Calculated properties

Ca2ScAgTe4 [P2/m] by r2SCAN0 -> theoretical E_gap 1.76 eV
Ba2CaMgCd2Sb2As2 [Cm] by DFT (r2SCAN) -> theoretical E_gap 0.63 eV
hexagonal ZnS, started as wurtzite by hybrid DFT (HSE06) -> theoretical E_gap 3.45 eV [expt.: band gap = 3.91 eV (2H, 2 K, gap at Gamma)]
orthorhombic MgSiN2 [Pna2_1] by BLYP+D3 -> theoretical E_gap 4.53 eV [expt.: band gap = 5.6 eV (X-ray emission and absorption)]
SnH4 [I-43m] by HSE06+D3 (remark: doubtful: two programs disagree under rev-vdW-DF2) -> theoretical E_gap 6.99 eV
Ca3Cu2Zn2P4 [P-3m1] by r2SCAN0 (remark: doubtful) -> theoretical E_gap 1.55 eV
Ag9Pd [P4/m] by DFT (PBEsol) -> theoretical E_gap 0.00 eV
InNbF8 [Amm2] by r2SCAN+rVV10 -> theoretical E_gap 4.47 eV
Sn6NO [R-3], on the lattice of V6NO by DFT (PBEsol) -> theoretical E_gap 0.00 eV
TlSe-type InGaTe2 [I4/mcm], +2% uniaxial strain along [100] by hybrid DFT (HSE06) -> theoretical E_gap 0.26 eV
C10H4F3NO2S [P2_1/c], at 6 GPa by DD-r2SCANH -> theoretical E_gap 4.77 eV
Zn2SnGeP4 [C2], I-4 order by DFT (PBEsol) -> theoretical E_gap 1.02 eV
NaSnSb [P63mc] by hybrid DFT (HSE06) -> theoretical E_gap 0.16 eV
Nb2Ru7Co [P3m1] by hybrid DFT (HSE06) -> theoretical E_gap 0.00 eV
BeTl2GeTe4 [Fmm2] by TASK -> theoretical E_gap 0.33 eV
L21 MnPd2In, +3% biaxial strain in the (001) plane, other dimensions held by HISS -> theoretical E_gap 0.00 eV
C5H5NO [P41212] by DFT-LDA -> theoretical E_gap 3.18 eV
TaO2 [I4_1/a], +3% shear strain between [110] and [001] by HSEsol (remark: doubtful: the k-points may have missed a band edge, or a crossing of bands) -> theoretical E_gap 1.27 eV [expt.: TaO2 (P42/mnm): band gap = 0.3 eV (film, spectroscopic ellipsometry)]
In5GaAlP7 [R3m], +1.2% biaxial strain in the (0001) plane by hybrid DFT (HSE06) -> theoretical E_gap 1.37 eV
CaH2 [P4/nmm] by r2SCAN+rVV10+SOC -> theoretical E_gap 3.34 eV
TiGe2O6 [P-31m] by hybrid DFT (HSE06) -> theoretical E_gap 3.73 eV
Ta2NiAs [P2_1/m], +2% biaxial strain in the (100) plane by vdW-DF3-opt1 -> theoretical E_gap 0.00 eV
Si2H4O2SSe [Pc], on the lattice of Ge2H4O2SSe by DFT (r2SCAN) -> theoretical E_gap 3.41 eV
Ta7Fe [Im-3m] by hybrid DFT (HSE06) -> theoretical E_gap 0.00 eV
FeGa4Al [I4/mcm], +3% uniaxial strain along [110] by WC -> theoretical E_gap 0.00 eV
infinite-layer SrNiO2 by DFT-LDA -> theoretical E_gap 0.00 eV
BaMg2O3 [Immm] by hybrid DFT (HSE06) -> theoretical E_gap 4.73 eV
FeNi3Ag [Cmcm] by HISS -> theoretical E_gap 0.00 eV
AuGa2PSe2 [I-4m2] by WC -> theoretical E_gap 0.00 eV
Ag5SbO4Te [P4/nmm] by DFT (r2SCAN) (remark: doubtful: the gap is so narrow that the bands may be crossed or inverted) -> theoretical E_gap 0.11 eV
Mg2Ge2SbPAs2 [P1], on the lattice of Mg2Sn2SbPAs2 by DFT (PBEsol) (remark: doubtful: the gap is so narrow that the bands may be crossed or inverted) -> theoretical E_gap 0.11 eV
GaAl4AsSb4 [Imm2], at 4 GPa by DFT (PBEsol) -> theoretical E_gap 0.65 eV